Compound & Space group & Case & Method & Remark & Result & lab value \\
\hline
Ba2LaNbO6 & R-3 & (0001) plane strained biaxially by +1.6% & PBEsol & - & lowest optical phonon at the zone centre (negative if imaginary) 65.40 cm⁻¹; mean electronic relative permittivity 4.939; long-wavelength refractive index (mean over directions) 2.222; birefringence (extraordinary less ordinary index) -0.029 & - \\
Sr2MnTeO6 & Fm-3m & - & HSE12s & not the ground state & shear modulus (Hill average) 77.22 GPa; Young's modulus (Hill average) 196.0 GPa; elastic constant C11 247.2 GPa; elastic constant C12 88.85 GPa; elastic constant C44 75.93 GPa; highest zone-centre vibration of the computed cell 811.9 cm⁻¹ & - \\
LaFeMnSi2 & I-4m2 & - & LDA & - & density of states within about 0.2 eV of the Fermi level 0.764 states/eV per atom; spin polarisation near the Fermi level -22.90 %; largest spin moment on one atom 2.295 μB & - \\
PdSnS2 & R-3m & - & r2SCAN & - & density of states within about 0.2 eV of the Fermi level 0.541 states/eV per atom; mean Fermi velocity 5.862 10⁵ m/s; Drude plasma energy (mean over directions) 5.550 eV; Drude plasma energy (in the basal plane) 5.526 eV; Drude plasma energy (along c) 5.596 eV; resistivity times mean free path, ρλ (mean over directions) 10.41 10⁻¹⁶ Ω m² & - \\
Li4CuPBrCl & Imm2 & - & optPBE-vdW & - & volume 21.4 Å³/atom & - \\
Ti3Si4C7 & R3m & - & PET-OMat-S (machine-learned potential) & - & formation energy -0.13 eV/atom & - \\
KNaAl2Si2 & P4mm & - & PET-OMat-S (machine-learned potential) & - & volume 23.9 Å³/atom & - \\
LiCd2Ti6C3 & Cm & - & PET-OMat-S (machine-learned potential) & - & volume 15.0 Å³/atom & - \\
α-Ga2O3 & R-3c & +1% biaxial strain in the (10-10) plane & MS1 & - & theoretical smallest direct gap 3.214 eV & unstrained Ga2O3 (α (corundum), R-3c): smallest direct gap = 5.3 eV \\
NaIn2I3 & Immm & (010) plane strained biaxially by -4.5% & MACE-MPA-0 (machine-learned potential) & - & volume 38.4 Å³/atom & - \\
ordered MgS0.2Te0.8 & I-4 & - & r2SCAN & - & formation energy -1.16 eV/atom & - \\
Eu2Au4ZnGaIn2 & C222 & - & PBEsol & - & volume 21.8 Å³/atom & - \\
SnSi5 & Imm2 & -1.5% uniaxial strain along [001] & LDA & - & energy relative to the unstrained cell 1.585 meV/atom; uniaxial stress, positive in tension -1.534 GPa & - \\
Cu3SbTe4 & I-42m & - & MACE-MPA-0 (machine-learned potential) & - & elastic constant C44 15.42 GPa; Poisson's ratio (Hill average) 0.372; longitudinal speed of sound in a polycrystal 3.197 km/s; transverse speed of sound in a polycrystal 1.442 km/s; elastic Debye temperature 157.8 K & - \\
ZnCdC2N4 & R-3m & superlattice with 2/2 periodicity & LDA & doubtful: it includes the strain energy of another functional's geometry & formation energy -0.14 eV/atom & - \\
ordered In0.25Ga0.75Sb & P3m1 & - & PET-MAD-S 1.6 (machine-learned potential) & - & volume 30.4 Å³/atom & - \\
rutile ruthenium(IV) oxide & - & - & PBEsol & - & density of states within about 0.2 eV of the Fermi level 0.578 states/eV per atom; Drude plasma energy (mean over directions) 3.646 eV; Drude plasma energy (in the basal plane) 3.641 eV; Drude plasma energy (along c) 3.658 eV; resistivity times mean free path, ρλ (mean over directions) 11.70 10⁻¹⁶ Ω m²; resistivity times mean free path, ρλ (in the basal plane) 11.99 10⁻¹⁶ Ω m² & plasma energy = 5.22 eV (Drude term of Drude-Lorentz fit, bulk), plasma energy = 3.16 eV (in the basal plane, reflectivity) \\
Sc3C2 & P-3m1 & pressurized to 10 GPa & HSE06 & - & theoretical band gap 0.00 eV & - \\
Ca3N2 & C2/m & - & PET-MAD-S 1.6 (machine-learned potential) & without LO-TO splitting & highest zone-center phonon frequency 537 cm-1 & - \\
CaB2SiS6 & P1 & - & PBEsol & - & shear modulus (Hill average) 26.95 GPa; Young's modulus (Hill average) 67.53 GPa; Poisson's ratio (Hill average) 0.253; longitudinal speed of sound in a polycrystal 5.547 km/s; transverse speed of sound in a polycrystal 3.191 km/s & - \\
W2P3 & P-6m2 & - & HSE06 & - & density of states within about 0.2 eV of the Fermi level 0.176 states/eV per atom; shear modulus (Hill average) 110.5 GPa; Young's modulus (Hill average) 281.2 GPa; elastic constant C11 303.3 GPa; elastic constant C12 95.26 GPa; elastic constant C13 159.8 GPa & - \\
ordered Cs0.5Li0.5I & Immm & - & vdW-DF & - & formation energy -1.93 eV/atom & - \\
Li3YSc2S3Te3 & P31m & - & r2SCAN & - & hole mass (harmonic mean over directions) 0.365 m_e; highest zone-centre vibration of the computed cell 386.8 cm⁻¹; energy of mixing from LiYSTe and LiScSTe in the P3m1 structure 4.925 meV/atom & - \\
ScHfSnN & P6_3mc & - & HSE06 & - & density of states within about 0.2 eV of the Fermi level 0.316 states/eV per atom & - \\